DFT results

Experimentally, Ni2Mo3O8 (P63mc) has an ordered moment of 1.47 μB (hexagonal, polar honeycomb M2Mo3O8 type, single crystal, for Ni, 2 K, single-crystal neutron diffraction). hybrid DFT (HSE06) predicts that Ni2Mo3O8 (No. 186) has a calculated energy gap between occupied and unoccupied states of 2.756 eV and a largest local magnetic moment (spin contribution) of 1.744 μ_B.
DFT-LDA predicts that ScTiNi2 (110) (No. 123) (4.3 Å film) has a work function Φ of 3.63 eV.
hybrid DFT (HSE06) gives a Hf_Zr center (15-fold site) in Zr3IrN (No. 63) (1 in 18) a substitutional energy of -0.04 eV.
AM05 gives Bi substituting for Sb (site 1 of 2) in Zn2Sn2AsSb3 (C2) (1 in 12) (remark: doubtful: it includes the strain energy of another functional's geometry) a substitutional energy of 0.27 eV.
hybrid DFT (HSE06) gives MoNi3 (10-10) (No. 194) (13.0 Å film) a calculated Eg of 0.00 eV.
DFT (r2SCAN) gives a Bi_S center (site 2 of 3) in enargite-type copper(I) tetrathiophosphate (1 in 16) an a-axis lattice constant of 7.232 Å, a lattice constant b of 6.373 Å, a length of lattice vector c of 6.135 Å, an average of the 4 shortest interatomic distances from the doping site of 2.574 Å and a relative change in volume per atom of 3.098 %.
DFT (r2SCAN) gives a Vac_Nb^{×} center in Ti2NbB4 (No. 71) (35-atom cell) a density of electronic states g(E) within roughly 0.4 eV on either side of the Fermi level of 0.371 states/eV per atom.
rVV10 gives an ultrathin sheet of ZrS2I2 (No. 12) (1 layer) a heat of formation of -1.15 eV per atom.
r2SCAN+rVV10 gives a Vac_Pd^{×} center (site 3 of 5) in WMnPd14 (No. 123) (32-atom cell) a density of electronic states g(E) within roughly 0.4 eV on either side of the Fermi level of 0.981 states/eV per atom, a spin polarisation near the Fermi level of -3.79 %, a net magnetic moment of the simulation cell (spin only) of 9.35 μ_B and a largest local magnetic moment (spin contribution) of 4.236 μ_B.
DFT (r2SCAN) gives a Mo_Mn center in L12 MnNi3 (1 in 8) a density of electronic states g(E) within roughly 0.4 eV on either side of the Fermi level of 0.639 states/eV per atom, a spin polarisation near the Fermi level of -17.48 %, a net magnetic moment of the simulation cell (spin only) of 39.48 μ_B and a largest local magnetic moment (spin contribution) of 3.684 μ_B.
DFT (PBEsol) gives PdAg2GaF6 (110) (No. 2) (12.9 Å film) (remark: doubtful: the cells may differ in a second way, such as a distortion that only some of them made, so their differences needn't come from the stated change) an E_surf of 0.42 J m-2.
MACE-MPA-0 (machine-learned potential) predicts that a Vac_Ag^{×} center in Ag2Cu3 (No. 84) (30-atom cell, Ag-rich) has a defect formation energy of 0.87 eV.
DFT (PBEsol) predicts that In5Sn (No. 155) has a density of electronic states g(E) within roughly 0.2 eV on either side of the Fermi level of 0.498 states/eV per atom.
DFT (PBEsol) gives a (11-20) film of Rb2YScS4 (about 8 Å thick, with Cs for the outermost Rb) a valence band maximum below the vacuum level of 4.28 eV.
r2SCAN+SOC predicts that MnMo11Ru4C8N8 (P3m1) has a density of electronic states g(E) within roughly 0.4 eV on either side of the Fermi level of 0.530 states/eV per atom.
optB88-vdW gives Cr substituting for Cu in CuAuF5 (C2/c) (1 in 4) (remark: doubtful: the run may have ended in a false, metastable or unconverged electronic or spin state) a net magnetic moment of the simulation cell (spin only) of 3.044 μ_B and a largest local magnetic moment (spin contribution) of 2.501 μ_B.
PBEsol+SOC predicts that Ni2AsPO8 (No. 44) has a net magnetic moment μ of 0.17 μB per atom.
DFT (PBEsol) predicts that HfTiTe2 (No. 189) has a heat of formation of -0.72 eV per atom.
hybrid DFT (HSE06) gives a neutral Al interstitial in La2ScAlO6 (R3) (30-atom cell) a calculated maximum bandgap in the neighbourhood of the Fermi energy of 2.184 eV and a calculated energy gap between occupied and unoccupied states of 0.000 eV.
r2SCAN+SOC gives a Ge_C center (next to 3 Mo and 1 Ta) in TaMoSiC3 (No. 156) (1 in 12) a substitutional energy of 0.84 eV.
mBEEF gives La substituting for Ta (site 1 of 2) in 6R-TaSe2 (R3m) (1 in 8) (remark: doubtful: it includes the strain energy of another functional's geometry) a substitutional energy of -0.67 eV.
r2SCAN+D3(BJ) gives SnPt4Se10 (No. 164) an a-axis lattice constant of 3.746 Å and a length of lattice vector c of 27.19 Å.
DFT (r2SCAN) gives CrFeIr2 (No. 25) (remark: doubtful: the cells may be in different spin or electronic states, so their differences needn't come from the stated change) a density of electronic states g(E) within roughly 0.4 eV on either side of the Fermi level of 0.896 states/eV per atom.
DD-RSH-CAM gives an Ag_Mg center in sodalite-type Mg4P6N12S (12.5% Ag) (remark: doubtful: the run may have ended in a false, metastable or unconverged electronic or spin state) a calculated maximum bandgap in the neighbourhood of the Fermi energy of 5.914 eV and a calculated energy gap between occupied and unoccupied states of 0.000 eV.
AM05 predicts that CaTaGe (101) (No. 129) (10.8 Å film) has a work function Φ of 1.74 eV.
HISS predicts that an ultrathin sheet of chromium thiochloride (CrSCl) (No. 156) (1 layer) has a calculated Eg of 3.78 eV.
DFT (PBEsol) gives Y5CN4 (No. 166) (remark: without LO-TO splitting) a top zone-centre optical mode of 550 1/cm.
As measured, InAs0.50Sb0.50 (alloy, zinc blende, F-43m) has a band gap of 0.11 eV (film, 5 K, magneto-infrared transmission). DFT (r2SCAN) predicts that In2AsSb (101) (No. 129) (8.5 Å film) has a calculated Eg of 0.00 eV.
DFT (PBEsol) gives Na2ThP2 (11-20) (No. 164) (10.9 Å film) a valence band maximum below the vacuum level of 3.74 eV.
DFT (r2SCAN) gives Mg8Ta3NbO18 (No. 143) an enthalpy of mixing ΔH_mix from the P-3c1 end members Mg4Ta2O9 and Mg4Nb2O9 of -0.165 meV per atom.
TM gives Ba2Pt (11-20) (No. 166) (13.5 Å film) a work function Φ of 2.34 eV.
r2SCAN+SOC gives VTa2NbC4 (No. 160) a density of electronic states g(E) within roughly 0.2 eV on either side of the Fermi level of 0.381 states/eV per atom.